Calculated properties

CdBeS2 (space group Pmc21); DFT-r2SCAN; theoretical min. direct gap: 2.70 eV
KPuSnF₆ (space group No. 143); DFT-r2SCAN; electron DOS mass m_de: 49 m_e; effective conduction band density of states (300 K): 8.6e+21 per cm³; energy difference from the first conduction band to the next with the same spin: 0.00 eV; hole density-of-states effective mass: 20 m_e; effective density of states in the valence band at 300 K: 2.2e+21 per cm³; energy offset ΔE to the next same-spin valence band: 0.31 eV
LaZrIr (space group No. 129); DFT-r2SCAN; plasma frequency: 4.47 eV; rms Fermi velocity ⟨v_F²⟩^(1/2): 4.15 ×10⁵ m/s; interconnect figure of merit ρλ: 11.0 ×10⁻¹⁶ Ω m²; ω_p,min: 4.29 eV; ω_p,max: 4.79 eV; figure of merit ρλ along the optimal transport axis: 10.1 ×10⁻¹⁶ Ω m²
Cu₂Mn(PO₄)₂ (space group No. 1); r²SCAN+U; stiffness matrix element C44: 40.9 GPa; stiffness matrix element C55: 38.5 GPa; stiffness matrix element C66: 62.9 GPa; stiffness matrix element C14: -20.2 GPa; stiffness matrix element C15: 30.9 GPa; stiffness matrix element C16: -17.6 GPa
Ta2RhPd6 (space group C2/m); DFT-r2SCAN; theoretical energy gap: 0.00 eV
CoIrTe₆ (space group No. 148); DFT-r2SCAN (remark: elastically unstable); stiffness matrix element C15: 9.0 GPa
Cs₆Au₃ICl₂ (space group No. 12); r²SCAN+rVV10; formation energy: -1.16 eV/atom
Hf₂Co₂Ga (space group No. 71); DFT-r2SCAN; magnitude of C_Q(Co): 25.7 MHz; highest ν_NQR(Co): 5.28 MHz; gallium electric field gradient (V_zz): 8.41 ×10²¹ V/m²; asymmetry parameter of the electric field gradient at Ga: 0.78; magnitude of C_Q(Ga): 34.8 MHz; highest ν_NQR(Ga): 19.1 MHz
Na₂PtI₆ (space group No. 148); r²SCAN+rVV10; average QTAIM atomic volume of Na: 10.3 Å³; average QTAIM atomic volume of Pt: 18.7 Å³; average QTAIM atomic volume of I: 45.6 Å³
C₁₂H₁₁NO₃S₂ (space group No. 4); r²SCAN+rVV10; conduction-band effective mass along the bc-plane normal: 37 m_e
Ti₂IrZn (space group No. 123); DFT-r2SCAN; DOS(E_F): 0.73 per eV per atom
ScHf3N (space group Pmn21); DFT-r2SCAN; imaginary dielectric function ε_2 (interband only) at 0.5 eV: 57; imaginary dielectric function ε_2 (interband only) at 0.75 eV: 42; imaginary dielectric function ε_2 (interband only) at 1 eV: 34; imaginary dielectric function ε_2 (interband only) at 1.25 eV: 25; imaginary dielectric function ε_2 (interband only) at 1.5 eV: 20; imaginary dielectric function ε_2 (interband only) at 2 eV: 17
CsNiRuCl₆ (space group No. 149); r²SCAN+U+rVV10; in-plane (ab) electron effective mass: 25 m_e; effective mass of electrons along the crystallographic c axis: 33 m_e
Ce2Np2N7 (space group Fd-3m); DFT-r2SCAN; mean Bader charge on cerium atoms: 2.14 e; mean Bader charge on neptunium atoms: 2.42 e; mean Bader charge on nitrogen atoms: -1.30 e
RbNaMoS₄ (space group No. 11); r²SCAN+rVV10; shortest Mo–S bond length: 2.17 Å; shortest Na–S bond length: 2.88 Å; shortest Rb–S bond length: 3.28 Å
Ba₂GePo₂S₂ (space group No. 11); r²SCAN+rVV10; shortest Ge–S bond length: 2.24 Å; shortest Ge–Po bond length: 2.67 Å; shortest Ba–S bond length: 3.18 Å
RhSnAs (space group P21/c); DFT-r2SCAN; DOS(E_F): 0.42 per eV per atom
Ca₂Ni₇ (space group No. 166); DFT-r2SCAN; formation energy: -0.10 eV/atom
CaPdO₃ (space group No. 74); DFT-r2SCAN; electron DOS mass m_de: 2.2 m_e; effective conduction band density of states (300 K): 8.1e+19 per cm³; E_CB2 − E_CB1: 0.09 eV; effective mass (holes): 1.8 m_e; hole density-of-states effective mass: 2.1 m_e; effective density of states in the valence band at 300 K: 7.8e+19 per cm³
Ba₂Cu₃AgAs₄ (space group No. 115); DFT-r2SCAN; average QTAIM atomic volume of Ba: 24.4 Å³; average QTAIM atomic volume of Cu: 14.8 Å³; average QTAIM atomic volume of Ag: 19.3 Å³; average QTAIM atomic volume of As: 23.8 Å³
LaRu2Ga2 (space group I4/mmm); DFT-r2SCAN; mean imaginary part of the interband dielectric function from 800 to 2500 nm: 35
RbCu2TaTe4 (space group Ama2); r²SCAN+rVV10; stiffness matrix element C44: 14.4 GPa; stiffness matrix element C55: 13.8 GPa; stiffness matrix element C66: 1.8 GPa
K₂BiWO₄(PO₄) (space group No. 73); DFT-r2SCAN; atomic volume: 16.7 Å3/atom [experimental value: volume 16.63 Å³/atom (293 K, diffraction)]
La₂Rh₆B (space group No. 225); DFT-r2SCAN; shortest Rh–B bond length: 2.14 Å; shortest La–Rh bond length: 2.95 Å